{"formula": "SnTiS4", "sg": "Imma", "case": "+0.5% uniaxial deformation along [010]", "xc": "LDA", "average volume per atom [Å3/atom]": 20.4}
{"formula": "MnCdS2", "sg": "I-42d", "xc": "SevenNet-0 (machine-learned potential)", "average volume per atom [Å3/atom]": 23.9}
{"formula": "ordered Hf0.5Zr0.5", "sg": "P-6m2", "xc": "rSCAN", "average volume per atom [Å3/atom]": 22.9}
{"formula": "Ga4TeSe2S", "sg": "P3m1", "case": "-4.5% biaxial strain in the (0001) plane", "xc": "LDA", "average volume per atom [Å3/atom]": 22.9}
{"formula": "Ge9C", "sg": "Cm", "case": "(010) plane strained biaxially by +3%", "xc": "GFN1-xTB (tight binding)", "average volume per atom [Å3/atom]": 22.6}
{"formula": "NbNiSi", "sg": "F-43m", "xc": "GGA-PBEsol", "average volume per atom [Å3/atom]": 14.7}
{"formula": "GeSi2", "sg": "Cm", "case": "-1% uniaxial strain along [010]", "xc": "GGA-PBEsol", "average volume per atom [Å3/atom]": 20.7}
{"formula": "AlGaIn2Sb4", "sg": "Cm", "xc": "GGA-PBE", "average volume per atom [Å3/atom]": 33.2}
{"formula": "ZnAl2CGe", "sg": "P3m1", "xc": "PET-OMAD-S (machine-learned potential)", "average volume per atom [Å3/atom]": 16.0}
{"formula": "LiZnP (lithium zinc phosphide)", "sg": "F-43m", "case": "(001) plane strained biaxially by +1%", "xc": "GGA-PBE", "average volume per atom [Å3/atom]": 16.0, "measured": "unstrained LiZnP (F-43m): volume 16.08 Å³/atom (diffraction)"}
{"formula": "Cu2MgO3", "sg": "Cmc2_1", "xc": "AM05", "remark": "doubtful", "average volume per atom [Å3/atom]": 11.6, "measured": "Cu2MgO3 (Pmmn): volume 9.94 Å³/atom (diffraction)"}
{"formula": "Al (aluminum)", "sg": "Fm-3m", "xc": "LDA", "average volume per atom [Å3/atom]": 15.7, "measured": "volume 16.60 Å³/atom (diffraction)"}